{"compound": "CoMo", "space_group": "Pm-3m", "method": "PBEsol", "remark": "not the ground state; without LO-TO splitting", "highest optical phonon frequency at Γ [cm^-1]": 152}
{"compound": "AlB2-type HfB2", "space_group": "P6/mmm", "method": "SCAN", "near-Fermi-level density of states (DOS, window half-width ≈ 0.4 eV) [states/eV per atom]": 0.095}
{"compound": "gamma-TiAl", "method": "PBEsol", "near-Fermi-level density of states (DOS, window half-width ≈ 0.2 eV) [states/eV per atom]": 0.917, "mean Fermi speed [10⁵ m/s]": 3.656, "Voigt–Reuss–Hill shear modulus [GPa]": 71.05, "Young's modulus (Voigt–Reuss–Hill average) [GPa]": 178.2, "elastic tensor component C11 [GPa]": 204.7, "elastic tensor component C12 [GPa]": 67.14, "experimental value": "TiAl (L1_0 (gamma), P4/mmm): Young's modulus = 176.9 GPa (polycrystal, 298 K, single-phase, composition off-stoichiometric, as extruded, tensile test); TiAl (γ, P4/mmm): shear modulus = 70.1 GPa"}
{"compound": "Fe2Co4NiPtB4", "space_group": "Amm2", "method": "PBEsol", "calculated energy band gap [eV]": 0.0}
{"compound": "ReSeTe", "space_group": "P3m1", "system": "on the lattice of CrSeTe", "method": "LDA", "magnetization M [μB/atom]": 0.3}
{"compound": "LuFCl2", "space_group": "C2/c", "method": "PET-MAD-S 1.6 (machine-learned potential)", "ΔH_f [eV/atom]": -3.2}
{"compound": "BaAuIn2Ge", "space_group": "I4mm", "method": "PBEsol", "ΔH_f [eV/atom]": -0.5}
{"compound": "Zr2SSeTe2", "space_group": "P3m1", "method": "r2SCAN+rVV10", "elastic tensor component C33 [GPa]": 33.70, "elastic tensor component C44 [GPa]": 10.73, "isotropic Poisson ratio (VRH)": 0.228}
{"compound": "tetragonal SrRuO3", "space_group": "I4/mcm", "system": "+1% biaxial strain in the (110) plane", "method": "TASK", "near-Fermi-level density of states (DOS, window half-width ≈ 0.2 eV) [states/eV per atom]": 0.274, "spin polarization near the Fermi level [%]": -69.04, "maximum spin magnetic moment on a single atom [μ_B]": 1.604, "experimental value": "SrRuO3 (Pnma): ordered moment = 1.4 μB (for Ru, at a low temperature, by neutron diffraction, on a powder)"}
{"compound": "InGa4PAs4", "space_group": "R3m", "system": "at 3 GPa", "method": "HSE06", "remark": "without LO-TO splitting", "highest optical phonon frequency at Γ [cm^-1]": 380}
{"compound": "NaTaN2", "space_group": "I-42d", "method": "r2SCAN", "average lattice thermal conductivity at 300 K [W/(m K)]": 9.053, "phonon thermal conductivity perpendicular to the c-axis at 300 K [W/(m K)]": 8.114, "κ_L,c(300 K) [W/(m K)]": 10.93, "mean phonon thermal conductivity κ_ph at 300 K, excluding phonon-isotope scattering [W/(m K)]": 9.058}
{"compound": "half-Heusler ErPdSb", "method": "PBEsol", "calculated energy band gap [eV]": 0.0, "experimental value": "band gap = 0.28 eV (polycrystal, Arrhenius slope of high-temperature resistivity)"}
{"compound": "SrCa3Ag6Ga2", "space_group": "R3m", "method": "PET-OMat-S (machine-learned potential)", "Voigt–Reuss–Hill shear modulus [GPa]": 20.61, "Young's modulus (Voigt–Reuss–Hill average) [GPa]": 54.28, "elastic tensor component C11 [GPa]": 85.84, "elastic tensor component C12 [GPa]": 37.09, "elastic tensor component C13 [GPa]": 30.05, "elastic tensor component C33 [GPa]": 79.19}
{"compound": "CdAg", "space_group": "P4/nmm", "system": "on the lattice of AuAg", "method": "PBEsol", "phonon-limited in-plane resistivity ρ_ab at 300 K [uOhm cm]": 2.848, "e-ph resistivity at 300 K (I ∥ c) [uOhm cm]": 3.045, "electron-phonon coupling constant λ": 0.207, "mean free path l_e of conduction electrons at 300 K [nm]": 31.43, "experimental value": "unstrained CdAg (Pm-3m): resistivity = 6.6 μΩ cm (298 K)"}
{"compound": "cubic Na3PSe4", "space_group": "I-43m", "method": "HSE06", "calculated energy band gap [eV]": 2.2}
{"compound": "ordered Hg0.2Mg0.8S", "space_group": "I-4m2", "method": "r2SCAN+D4", "lowest Γ-point phonon frequency excluding acoustic modes (imaginary reported as negative) [cm^-1]": 31.83, "mean high-frequency relative permittivity": 4.419, "isotropically averaged refractive index n(λ → ∞)": 2.102, "birefringence n_∥ − n_⊥ relative to the optic axis": -0.049}
{"compound": "ordered Rb0.5K0.5O", "space_group": "C2/c", "method": "MACE-MPA-0 (machine-learned potential)", "Debye characteristic temperature from elastic data [K]": 228.8}
{"compound": "HgHfCl6", "space_group": "R-3", "method": "PBEsol", "lowest Γ-point phonon frequency excluding acoustic modes (imaginary reported as negative) [cm^-1]": 40.21, "mean high-frequency relative permittivity": 4.629, "isotropically averaged refractive index n(λ → ∞)": 2.151, "birefringence n_∥ − n_⊥ relative to the optic axis": 0.078}
{"compound": "Be3ZnSe4", "space_group": "P-43m", "system": "at 10 GPa", "method": "LDA", "calculated minimum direct energy gap [eV]": 2.531}
{"compound": "ZrRu2Si", "space_group": "Fm-3m", "system": "at 6 GPa", "method": "LC-ωPBE", "calculated energy band gap [eV]": 5.2}
{"compound": "InSbO3", "space_group": "R3m", "method": "AM05", "lowest Γ-point phonon frequency excluding acoustic modes (imaginary reported as negative) [cm^-1]": 132.0}
{"compound": "Ta3In", "space_group": "P4/mmm", "system": "-1.2% biaxial strain in the (100) plane", "method": "HISS+SOC", "remark": "without LO-TO splitting", "highest optical phonon frequency at Γ [cm^-1]": 195}
{"compound": "Cs2La2SSe3", "space_group": "P3m1", "method": "WC", "electron band mass [m_0]": 0.57}
{"compound": "Ba2Ca2Ag4As3P", "space_group": "Cm", "method": "HISS+SOC", "m_h* (harmonic average over directions) [m_0]": 0.111, "enthalpy of mixing ΔH_mix from the P-3m1 end members BaCaAg2As2 and BaCaAg2P2 [meV/atom]": 2.265}
{"compound": "RbCdInF6", "space_group": "P312", "method": "SevenNet-l3i5 (machine-learned potential)", "ΔH_f [eV/atom]": -2.6}
{"compound": "Sr6SSe3Te2", "space_group": "C2/m", "method": "r2SCAN", "Sr-site bond length averaged over the 6 nearest neighbours [Å]": 3.195}
{"compound": "GdFClI", "space_group": "R3m", "method": "HISS", "magnetization M [μB/atom]": 1.8}
{"compound": "RbGeAs", "space_group": "P3m1", "method": "PET-OMat-S (machine-learned potential)", "ΔH_f [eV/atom]": -0.3}
{"compound": "GaAl3As2Sb2", "space_group": "P3m1", "method": "HSE06", "calculated minimum direct energy gap [eV]": 0.405}
{"compound": "BeCN2", "space_group": "I-4m2", "system": "+4.5% biaxial strain in the (001) plane, other dimensions held", "method": "HSE06+BSE", "E_b (lowest direct exciton) [eV]": 1.144, "n at 589 nm including e–h interaction": 1.975}
{"compound": "CaGaH5", "space_group": "P21", "system": "+3% biaxial strain in the (001) plane, other dimensions held", "method": "DD-r2SCANH+SOC", "calculated minimum direct energy gap [eV]": 5.114}
{"compound": "Cd2SnGeBr8", "space_group": "P-1", "method": "LDA", "electron band mass [m_0]": 0.47}